When orthorhombic PbSi<sub>3</sub>CGe<sub>3</sub> [Amm2] is calculated with DFT-HSE06, the mean atomic volume is 19.0 Å³/atom.

When trigonal gold silver indium antimonide (Au<sub>2</sub>AgInSb) [P3m1] is calculated with rVV10, the mean atomic volume is 24.1 Å³/atom.

We ran DFT-PBEsol on marcasite-type ruthenium diantimonide and found that its mean atomic volume is 21.0 Å³/atom. In the lab, it shows a volume of 21.05 Å³/atom (diffraction).

We ran DFT-r2SCAN on hexagonal sodium zinc arsenide (NaZnAs) [P-6m2] and found that its mean atomic volume is 22.5 Å³/atom.

When Sc6Sn2C [Fm-3m] is calculated with SevenNet-0 (machine-learned potential), the mean atomic volume is 20.3 Å³/atom.

We ran SCAN+rVV10 on tetragonal manganese nickel selenide (MnNiSe<sub>2</sub>) [P-4m2] (remark: doubtful: it relaxed to a cell whose proportions differ from the given one's by over 8%) and found that its mean atomic volume is 20.5 Å³/atom.

When monoclinic aluminum indium gallium arsenide (Al<sub>2</sub>InGa<sub>2</sub>As<sub>5</sub>) [Cm] (-2.4% biaxial strain in the (010) plane) is calculated with DFT-HSE06, the mean atomic volume is 23.2 Å³/atom.

When trigonal AgTlGeBr<sub>6</sub> [P312] is calculated with DFT-r2SCAN, the mean atomic volume is 33.3 Å³/atom.

We ran DFT-HSE06 on CuAl2-type NiZr<sub>2</sub> and found that its mean atomic volume is 18.2 Å³/atom. Experiment gives NiZr2 (I4/mcm) a volume of 18.47 Å³/atom (diffraction).

We ran DFT-r2SCAN on Ca2OsO6 [P-3] and found that its mean atomic volume is 11.7 Å³/atom.

We ran MEAM (force field) on D1a WNi<sub>4</sub> (+1.2% uniaxial strain along [110]) and found that its mean atomic volume is 11.7 Å³/atom. Experimentally, unstrained WNi4 (I4/m) has a volume of 11.67 Å³/atom (diffraction).

We ran MACE-MPA-0 (machine-learned potential) on tetragonal Re-Fe-Ni compound ReFe<sub>2</sub>Ni [P4/mmm] (at 2.5 GPa) (remark: doubtful: it relaxed to a cell whose proportions differ from the given one's by over 8%) and found that its mean atomic volume is 11.7 Å³/atom.

We ran DFT-PBEsol on tetragonal lead titanium niobium oxide (Pb<sub>2</sub>TiNbO<sub>6</sub>) [P4/mmm] (-1% biaxial strain in the (001) plane) and found that its mean atomic volume is 12.5 Å³/atom.

When orthorhombic barium calcium selenide (BaCaSe<sub>6</sub>) [Amm2] is calculated with r2SCAN+rVV10, the mean atomic volume is 30.2 Å³/atom.

We ran r2SCAN+SOC on tetragonal tantalum hafnium vanadium carbide (Ta<sub>3</sub>HfV<sub>2</sub>C<sub>6</sub>) [P4mm] and found that its mean atomic volume is 10.7 Å³/atom.

When orthorhombic Y-Rh-In compound Y<sub>2</sub>Rh<sub>2</sub>In [Immm] is calculated with HISS, the mean atomic volume is 21.1 Å³/atom.

We ran DFT-PBEsol on L12 FePd3 [Pm-3m] (at 2.5 GPa) and found that its mean atomic volume is 13.8 Å³/atom.

We ran WC on trigonal In<sub>4</sub>P<sub>2</sub>AsSb [P3m1] (-2% biaxial strain in the (0001) plane) and found that its mean atomic volume is 27.3 Å³/atom.

We ran PET-OMAD-S (machine-learned potential) on HfAlSi [Fdd2] and found that its mean atomic volume is 16.8 Å³/atom.

When monoclinic Ca<sub>2</sub>Ge<sub>2</sub>PAs<sub>3</sub> [C2] is calculated with DFT-PBEsol, the mean atomic volume is 24.1 Å³/atom.

We ran DFT-HSE06 on MgHgS2 [I-42d] and found that its mean atomic volume is 24.2 Å³/atom.

When cubic Ti-Ir-Co-Al compound TiIrCoAl [F-43m] is calculated with SevenNet-l3i5 (machine-learned potential), the mean atomic volume is 13.7 Å³/atom.

We ran r2SCAN+rVV10 on orthorhombic CaGa<sub>2</sub>S<sub>2</sub>Se<sub>2</sub> [Cccm] and found that its mean atomic volume is 23.3 Å³/atom.

We ran vdW-DF-C09 on NaCuHgSnSe4 [I-4] (-1.2% biaxial strain in the (110) plane) and found that its mean atomic volume is 27.2 Å³/atom.